Calculated properties

NaHf2N3 (P-3m1)
functional: PBEsol
atomic volume: 12.4 Å^3/atom

Al₃Nb₂ (Fdd2)
functional: r2SCAN
atomic volume: 16.3 Å^3/atom

GaNaAs (C2/m)
functional: HSE06
atomic volume: 23.4 Å^3/atom

Al₅P₃Se₃ (Pmm2)
functional: SCAN+rVV10
atomic volume: 22.2 Å^3/atom

AlGaTi₄N₂ (P6̄m2)
functional: r²SCAN+SOC
atomic volume: 13.0 Å^3/atom

In₆P₄SbAs (Cm), -3% biaxial strain in the (010) plane
functional: SevenNet-0 (machine-learned potential)
atomic volume: 27.6 Å^3/atom

AlAu₂BSe₄ (I4̄)
functional: PET-OMAD-S (machine-learned potential)
atomic volume: 21.1 Å^3/atom

Hf3GeC (Cmcm)
functional: HSE06
atomic volume: 16.7 Å^3/atom

CuLaOS (Cmme)
functional: vdW-DF2
atomic volume: 19.8 Å^3/atom
experiment: CuLaOS (P4/nmm): volume = 17.00 Å³/atom (diffraction)

ordered Mg₁.₇₅Zn₀.₂₅Sn (P4̄3m)
functional: PBEsol
atomic volume: 25.0 Å^3/atom

CGe₂Pb₃Si₂ (Cm)
functional: r2SCAN
atomic volume: 24.7 Å^3/atom

CdPt₂Sc (Fmmm)
functional: HISS
atomic volume: 16.9 Å^3/atom

Pt₃Ba₂ (P3̄m1)
functional: PET-OMat-S (machine-learned potential)
atomic volume: 36.0 Å^3/atom

chalcopyrite ZnSiAs₂
functional: PBEsol
atomic volume: 21.3 Å^3/atom

Cu₅Sc (F4̄3m)
functional: vdW-DF3-opt2
atomic volume: 13.1 Å^3/atom

Pd6Au2Mg3Cd (I4mm)
functional: r2SCAN
atomic volume: 16.1 Å^3/atom

Hg₄Cd₂STe₅ (P3m1)
functional: SOGGA
atomic volume: 32.4 Å^3/atom

Zn₂Pt₂LaSr (P3̄m1)
functional: PET-OMat-S (machine-learned potential)
atomic volume: 23.5 Å^3/atom

BaPtSn3 (I4mm)
functional: r2SCAN
atomic volume: 27.1 Å^3/atom

ScLaO₃ (R3c)
functional: PBEsol
atomic volume: 13.2 Å^3/atom
experiment: ScLaO3 (Pnma): volume = 13.31 Å³/atom (diffraction)

CuPd₄La (Cmmm)
functional: r²SCAN+SOC
atomic volume: 17.8 Å^3/atom

GaZn₂Sc₃ (P4/mmm)
functional: SevenNet-0 (machine-learned potential)
atomic volume: 19.0 Å^3/atom

Rb2KIrF6 (Fm-3m)
functional: PET-OMAD-S (machine-learned potential)
atomic volume: 17.8 Å^3/atom

HfTl₂Cl₂Br₄ (C2/m)
functional: SevenNet-l3i5 (machine-learned potential)
atomic volume: 34.0 Å^3/atom

TiAl2 (Cmmm)
functional: HSE06
atomic volume: 15.7 Å^3/atom
experiment: volume = 16.09 Å³/atom (diffraction)

monoclinic AgCNS, at 16 GPa
functional: r2SCAN
atomic volume: 13.3 Å^3/atom
experiment: AgCNS (C2/c) at ambient pressure: volume = 17.71 Å³/atom (diffraction)

Al₄CN₂O (I4̄2m)
functional: optB88-vdW
atomic volume: 11.2 Å^3/atom

Sn₄MgSe₅ (R3̄m), -0.5% biaxial strain in the (0001) plane
functional: r2SCAN
atomic volume: 26.0 Å^3/atom

Au3Ga3S3Te2Se (P31m)
functional: HSE06+D3(BJ)
atomic volume: 22.8 Å^3/atom

TaPd2 (Immm)
functional: r²SCAN+rVV10
atomic volume: 15.4 Å^3/atom
experiment: volume = 15.36 Å³/atom (diffraction)

Al₄AgRhY₂ (Amm2)
functional: r2SCAN
atomic volume: 19.2 Å^3/atom

AlNaGe (F4̄3m)
functional: LDA
atomic volume: 20.2 Å^3/atom
experiment: AlNaGe (P4/nmm): volume = 21.46 Å³/atom (diffraction)